Simulation summary

compound, symmetry, system, expt., method, result
ZnCdHg2S4, #82, -, -, GGA-PBEsol, polycrystalline longitudinal sound velocity 3.827 km s⁻¹; transverse sound velocity v_t of the polycrystalline aggregate 1.792 km s⁻¹; Debye temperature Θ_D from the average sound velocity 209.8 K
Pd8TeS, P-4, -, -, r2SCAN meta-GGA, atomic volume 16.0 A^3/atom
CoAuAg2, R3m, on the lattice of PtAuAg2, -, HSE06 hybrid DFT, computed E_g 0.00 eV
MgTe, F-43m, -, MgTe (P63mc): volume 33.00 Å³/atom (diffraction), GGA-PBEsol, atomic volume 33.4 A^3/atom
BeCd4S2Se3, R3m, -, -, GGA-PBEsol, atomic volume 24.5 A^3/atom
InAlPSb, #160, -3.6% biaxial strain in the (0001) plane, -, PET-MAD-S 1.6 (machine-learned potential), atomic volume 25.9 A^3/atom
Fe2CoPb, #216, -, -, HSE06 hybrid DFT, average DOS within approximately ±0.2 eV of the Fermi level 0.424 states/eV per atom; spin polarisation in the vicinity of the Fermi level -56.06 %; largest on-site spin moment 3.237 μB
Sc3As2S, #164, -, -, GGA-PBEsol, ΔE_f -1.64 eV atom⁻¹